Ba₂Ir₃Cd (space group R-3m, no. 166) by r2SCAN → net magnetic moment 0.00 μB/atom
LaGdNiAu (space group Amm2) by r2SCAN → bulk modulus 73 GPa
Th₂N₂Se (space group P-3m1, no. 164) by r2SCAN → formation energy -2.20 eV/atom
LiNpO₃ (space group Cmcm, no. 63) by r2SCAN → bulk modulus 143 GPa
K2NiF4-type Cs₂CdCl₄ (space group I4/mmm, no. 139) by HSE06 → calculated band gap 4.52 eV; vs expt.: Cs2CdCl4 (Ruddlesden-Popper n=1, I4/mmm): optical gap 4.91 eV (nanostructure, 11 nm, diffuse reflectance UV-vis)
Ti₆Pd₅As₆ (space group Amm2, no. 38) by r2SCAN → net magnetic moment 0.00 μB/atom
VSb (space group Cmcm, no. 63) by PBE → density 6.90 g/cm³, energy above competing phases 86 meV/atom, cohesive energy 4.09 eV/atom, states at Fermi level 0.38 per eV per atom
NH₃Cl₂ (space group R3m, no. 160) by r2SCAN+D4 → net magnetic moment 0.00 μB/atom
wolframite InTaO4 (space group P2/c) by r2SCANh → calculated least direct gap 5.37 eV, calculated band gap with spin-orbit coupling 5.17 eV, density 8.30 g/cm³, energy above competing phases -64 meV/atom
TaNiB (space group Cmcm, no. 63) by r2SCAN → shear modulus 164.6 GPa, Young's modulus 411 GPa
CsRb₂K₂Br₅ (space group Immm, no. 71) by r2SCAN+rVV10 → density 3.28 g/cm³, energy above competing phases 19 meV/atom, cohesive energy 3.15 eV/atom
Li₃FeN₂ (space group Ibam, no. 72) by HSE06 → calculated band gap 3.13 eV
CaFeF₆ (space group P-1, no. 2) by r2SCAN+U (remark: the magnetic order is undecided) → net magnetic moment 0.00 μB/atom
ScCo₃BeB (space group P6/mmm, no. 191) by PBE → net magnetic moment 0.08 μB/atom
Cs₂CuAuO₂ (space group Fmmm, no. 69) by HSE06, on r2SCAN's cells → HSE06 gap's slope with pressure -40.0 meV per GPa
RbKGe2Cl6 (space group R3) by r2SCAN+rVV10 → formation energy -1.52 eV/atom